* NiCuCo (P3m1): EAM (force field) shear modulus (VRH average) 70.40 GPa, polycrystalline Young's modulus (Hill) 183.4 GPa, C11 276.4 GPa, C12 108.8 GPa, C13 82.98 GPa, C33 291.6 GPa
* SbWAs₃ (R3̄c): PET-MAD-S 1.6 (machine-learned potential) shear modulus (VRH average) 30.26 GPa, polycrystalline Young's modulus (Hill) 81.68 GPa, C11 180.3 GPa, C12 119.3 GPa, C13 77.45 GPa, C33 72.36 GPa
* ZrAl₂CaO₆ (P4/mmm): MACE-MPA-0 (machine-learned potential) shear modulus (VRH average) 128.6 GPa, polycrystalline Young's modulus (Hill) 314.5 GPa, C11 344.4 GPa, C12 117.4 GPa, C13 104.6 GPa, C33 357.4 GPa
* Ta₂LiNaO₆ (R3): SevenNet-l3i5 (machine-learned potential) shear modulus (VRH average) 65.16 GPa, polycrystalline Young's modulus (Hill) 161.7 GPa, C11 194.2 GPa, C12 45.54 GPa, C13 63.46 GPa, C33 204.2 GPa
* PbGeSi₁₄ (P4̄2m): MACE-MPA-0 (machine-learned potential) shear modulus (VRH average) 39.90 GPa, polycrystalline Young's modulus (Hill) 102.3 GPa, C11 115.4 GPa, C12 58.40 GPa, C13 59.40 GPa, C33 116.2 GPa
* wurtzite aluminium arsenide: PET-OMat-S (machine-learned potential) shear modulus (VRH average) 40.38 GPa, polycrystalline Young's modulus (Hill) 100.9 GPa, C11 126.3 GPa, C12 45.24 GPa, C13 30.14 GPa, C33 139.3 GPa; vs expt.: AlAs (F-43m): shear modulus 44 GPa, Young's modulus 116 GPa
* AlSb (F-43m): DFT (PBE) shear modulus (VRH average) 28.77 GPa, polycrystalline Young's modulus (Hill) 72.31 GPa, C11 76.56 GPa, C12 35.97 GPa, C44 36.36 GPa; vs expt.: shear modulus 33 GPa (polycrystal, 298 K), Young's modulus 79.4 GPa (zincblende, isotropic polycrystal average), C11 89.4 GPa (ZnS type, single crystal, adiabatic), C12 43.4 GPa (cubic), C44 41.55 GPa (sphalerite, 300 K, ultrasonic wave propagation)
* CdO (F-43m): optB88-vdW shear modulus (VRH average) 15.26 GPa, polycrystalline Young's modulus (Hill) 43.59 GPa, C11 108.1 GPa, C12 97.67 GPa, C44 30.17 GPa, VRH Poisson's ratio 0.428
* Al₄In₂AsPSb₄ (P3m1): PET-OMAD-S+D3(BJ) (machine-learned potential) shear modulus (VRH average) 23.43 GPa, polycrystalline Young's modulus (Hill) 61.67 GPa, C11 88.49 GPa, C12 38.16 GPa, C13 35.45 GPa, C33 109.3 GPa
* Fe3PdPtNi (P3m1): MACE-MPA-0 (machine-learned potential) shear modulus (VRH average) 49.69 GPa, polycrystalline Young's modulus (Hill) 137.0 GPa, C11 290.5 GPa, C12 156.6 GPa, C13 118.5 GPa, C33 316.9 GPa
* VAlSr₂O₆ (Fm3̄m): CHGNet 0.3.0 (machine-learned potential) shear modulus (VRH average) 74.81 GPa, polycrystalline Young's modulus (Hill) 193.5 GPa, C11 232.1 GPa, C12 118.0 GPa, C44 89.71 GPa, VRH Poisson's ratio 0.293
* Ta2PtCu (P4/mmm): SevenNet-l3i5 (machine-learned potential) shear modulus (VRH average) 35.58 GPa, polycrystalline Young's modulus (Hill) 100.4 GPa, C11 205.5 GPa, C12 190.7 GPa, C13 162.6 GPa, C33 260.0 GPa
* NaCsF₂ (R3̄m): DFT (PBEsol) shear modulus (VRH average) 14.81 GPa, polycrystalline Young's modulus (Hill) 38.46 GPa, C11 47.13 GPa, C12 25.29 GPa, C13 21.30 GPa
* MgS (F-43m): DFT (PBEsol) shear modulus (VRH average) 18.25 GPa, polycrystalline Young's modulus (Hill) 49.60 GPa, C11 71.29 GPa, C12 52.04 GPa, C44 27.97 GPa
* w-indium mononitride: optB88-vdW (remark: doubtful) shear modulus (VRH average) 50.03 GPa, polycrystalline Young's modulus (Hill) 132.0 GPa, C11 194.6 GPa, C12 95.27 GPa, C13 76.66 GPa, C33 206.1 GPa; vs expt.: C12 104 GPa (wurtzite, 300 K); InN (P63mc): C11 225 GPa (film, grazing-incidence inelastic x-ray scattering), C13 108 GPa (film, grazing-incidence inelastic x-ray scattering), C33 265 GPa (film, grazing-incidence inelastic x-ray scattering)
* W₂SnHfN₄O₄ (Cm): PET-OMat-S (machine-learned potential) shear modulus (VRH average) 63.51 GPa, polycrystalline Young's modulus (Hill) 171.5 GPa, VRH Poisson's ratio 0.350, polycrystalline longitudinal sound velocity 5.989 km/s, transverse sound velocity v_t of the polycrystalline aggregate 2.877 km/s, Debye temperature Θ_D from the average sound velocity 398.1 K
* CaBaC₂O₆ (R3̄m): MACE-MPA-0 (machine-learned potential) shear modulus (VRH average) 20.23 GPa, polycrystalline Young's modulus (Hill) 54.12 GPa, C11 122.3 GPa, C12 50.12 GPa, C13 32.36 GPa, C33 62.20 GPa
* GaIn₃As₂Sb₂ (P4̄m2): PET-OMAD-S (machine-learned potential) shear modulus (VRH average) 23.56 GPa, polycrystalline Young's modulus (Hill) 60.75 GPa, C11 85.12 GPa, C12 21.17 GPa, C13 37.89 GPa, C33 68.41 GPa
* ZrSiO4 (F-43m): MACE-MPA-0 (machine-learned potential) shear modulus (VRH average) 15.51 GPa, polycrystalline Young's modulus (Hill) 44.24 GPa, C11 113.2 GPa, C12 92.58 GPa, C44 20.40 GPa, VRH Poisson's ratio 0.426; vs expt.: ZrSiO4 (phase not stated): shear modulus 109 GPa (isotropic average); ZrSiO4 (zircon, I41/amd): Young's modulus 165 GPa (ceramic, 298 K), Poisson's ratio 0.25 (298 K)
* MoWGe₂Si₂ (P4mm): PET-MAD-S 1.6 (machine-learned potential) shear modulus (VRH average) 156.1 GPa, polycrystalline Young's modulus (Hill) 364.5 GPa, C11 346.2 GPa, C12 103.8 GPa, C13 83.80 GPa, C33 411.4 GPa
* α-cristobalite silicon(IV) oxide (P4₁2₁2): rigid-ion Morse (force field) shear modulus (VRH average) 38.93 GPa, polycrystalline Young's modulus (Hill) 66.28 GPa, C11 61.07 GPa, C12 8.69 GPa, C13 -5.02 GPa, C33 40.62 GPa; vs expt.: shear modulus 39.1 GPa (α-cristobalite, 298 K, Voigt-Reuss-Hill average), Young's modulus 65 GPa (low cristobalite, 296 K), C11 59.4 GPa (single crystal, Brillouin scattering), C12 3.8 GPa (Brillouin scattering), C13 -4.4 GPa (single crystal, Brillouin scattering), C33 42.4 GPa (Brillouin scattering)
* GaIn₂N₃ (P3m1): MACE-MPA-0 (machine-learned potential) shear modulus (VRH average) 54.44 GPa, polycrystalline Young's modulus (Hill) 141.9 GPa, C11 202.9 GPa, C12 78.05 GPa, C13 68.99 GPa, C33 246.7 GPa
* Al₄Te₂SeS (P3m1): SevenNet-l3i5+D3(BJ) (machine-learned potential) shear modulus (VRH average) 10.87 GPa, polycrystalline Young's modulus (Hill) 28.68 GPa, C11 62.29 GPa, C12 24.67 GPa, C13 13.82 GPa, C33 29.81 GPa
* Hg₆S₂Se₃Te (P3m1): Stillinger-Weber (force field) shear modulus (VRH average) 18.32 GPa, polycrystalline Young's modulus (Hill) 49.33 GPa, C11 77.14 GPa, C12 42.10 GPa, C13 39.35 GPa, C33 85.96 GPa